First-principles data

tetragonal CsPb2Cl5 (on the lattice of CsPb2Br5) was studied in DFT-LDA, where its CBM effective mass equals 0.74 m_0.
Within PBE+D3, SbAl2PAs2 (Cm) is found to have an atomic volume of 25 A^3/atom.
MgHgZnTe3 (#156) was studied in GGA-PBE, where its heat of formation equals -0.5 eV/atom.
ThAl (#63) was studied in r2SCAN+SOC, where its D(E) averaged from about 0.2 eV below to about 0.2 eV above EF equals 0.960 states/eV per atom and its ⟨vF⟩ equals 3.493 10⁵ m/s.
InGa2AlO6 (#8) (+1% biaxial strain in the (010) plane) was studied in MACE-MPA-0 (machine-learned potential), where its atomic volume equals 12 A^3/atom.
ordered Zr0.75Hf0.25O2 (#47) was studied in DFT-LDA (remark: doubtful: it includes the strain energy of another functional's geometry), where its heat of formation equals -3.9 eV/atom.
Within GW (G0W0 from PBE), B2 CsBr (on the lattice of CsCl) is found to have a calculated minimum vertical band gap of 6.781 eV. Experimentally, unstrained CsBr (Pm-3m) has a band gap of 7.3 eV.
A freestanding sheet of ZrSnTe4 (+1.6% biaxial strain in its plane) was studied in r2SCAN+D3(BJ), where its strain energy per atom equals 4.719 meV per atom and its mean in-plane stress (σxx + σyy)/2 (negative in compression) equals 0.906 N/m.
Within SCAN, LiY2Pt (#225) is found to have a D(E) averaged from about 0.2 eV below to about 0.2 eV above EF of 0.716 states/eV per atom and a ⟨vF⟩ of 3.575 10⁵ m/s.
ordered ZnSe0.5Te0.5 (#156) (+4.5% shear strain between [1-100] and [0001]) was studied in GGA-PBEsol, where its mean nearest-neighbour distance equals 2.489 Å, its shortest bond length from Zn to its first coordination sphere equals 2.443 Å and its first-shell Zn bond distance (max.) equals 2.632 Å.
Within GGA-PBEsol, AgPdSn (#139) is found to have a c33 of 151.0 GPa, a c44 of 38.06 GPa, a VRH Poisson's ratio of 0.373, a longitudinal acoustic velocity (polycrystalline average) of 4.033 km s⁻¹, a polycrystalline shear wave velocity of 1.812 km s⁻¹ and a θD from the mean sound velocity of 231.4 K.
YAgSb2 (#129) was studied in r²SCAN (remark: doubtful: it includes the strain energy of another functional's geometry), where its heat of formation equals -0.7 eV/atom.
Within mBJ, KGeI3 (#160) is found to have a calculated energy band gap of 1.3 eV.
Ni2GeSi (P21/m) was studied in GGA-PBEsol, where its heat of formation equals -0.5 eV/atom.
Within DFT-LDA, Ba3HfZr2O9 (#65) (remark: doubtful) is found to have a directional harmonic mean hole mass ⟨1/mh*⟩⁻¹ of 1.158 m_0.
ordered In0.5Ga0.5N (#186) (at 8 GPa) was studied in GGA-PBEsol, where its CBM effective mass equals 0.10 m_0.
1T-HfS2 (P-3m1) (+1.6% biaxial strain in the (0001) plane) was studied in PBE+D3(BJ), where its atomic volume equals 22 A^3/atom.
Within r²SCAN, rock salt SnSe (#225) is found to have an atomic volume of 27 A^3/atom. In the lab, it shows a volume of 27.27 Å³/atom (diffraction).
Within r2SCAN+D3(BJ), W2Mo2S3Te5 (#6) (+1.5% uniaxial strain along [100]) is found to have a calculated minimum vertical band gap of 0.865 eV.
SrCl2 (#58) was studied in GGA-PBEsol, where its calculated energy band gap equals 5.3 eV. As measured, SrCl2 (Fm-3m) has a band gap of 7.5 eV.
CaCo2PAs (#107) was studied in TPSS, where its D(E) averaged from about 0.2 eV below to about 0.2 eV above EF equals 0.512 states/eV per atom, its spin polarisation near the Fermi level equals 29.01 % and its maximum local spin moment equals 0.580 Bohr magnetons.
Ta2O5 (#59) (+0.75% uniaxial strain along [010]) was studied in PET-OMAD-S (machine-learned potential) (remark: doubtful), where its atomic volume equals 14 A^3/atom. Experimentally, unstrained Ta2O5 (Pmmm) has a volume of 12.73 Å³/atom (diffraction).
Within MEAM (force field), MnFeCo (#107) (-1% uniaxial strain along [110]) is found to have an atomic volume of 12 A^3/atom.
MgZnSi2O6 (#146) was studied in GW (G0W0 from PBE), where its calculated minimum vertical band gap equals 7.615 eV.
Within r²SCAN, BaSe3 (#113) (+2.25% biaxial strain in the (001) plane, other dimensions held) is found to have a min. optical phonon freq. at Γ (imag. as negative) of 50.93 cm-1.
Within GGA-PBEsol, CaZn2NSb (#47) is found to have a first-shell Ca bond distance (max.) of 2.467 Å.
GaAl3PAs3 (#160) (-2% biaxial strain in the (0001) plane) was studied in GGA-PBE, where its directional harmonic mean hole mass ⟨1/mh*⟩⁻¹ equals 0.214 m_0, its strain energy per atom equals 9.555 meV per atom and its mean in-plane stress σ∥ (positive = tensile) equals -3.405 GPa.
Within DFT-LDA, ordered W0.25Mo0.75Te2 (#6) (+2% biaxial strain in the (001) plane) is found to have a D(E) averaged from about 0.4 eV below to about 0.4 eV above EF of 0.363 states/eV per atom.
Sc4In3N7 (R-3m) (R-3m order with 29% unlike pairs) was studied in PET-MAD-S 1.6 (machine-learned potential), where its heat of formation equals -1.2 eV/atom.
rock salt LaAs (-2.4% biaxial strain in the (001) plane) was studied in PBE+D3(BJ) (remark: without LO-TO splitting), where its maximum zone-center phonon frequency (no LO-TO splitting) equals 165 cm-1.
Within GGA-PBEsol, Zr3SiO8 (P-43m) is found to have a min. optical phonon freq. at Γ (imag. as negative) of 129.9 cm-1, an average electronic part of the relative permittivity of 5.099, a polarization-averaged long-wavelength refractive index of 2.258 and a signed birefringence (nε − nω) of 0.000.
Within EAM (force field), Co2Pd2Fe (#160) is found to have an atomic volume of 13 A^3/atom.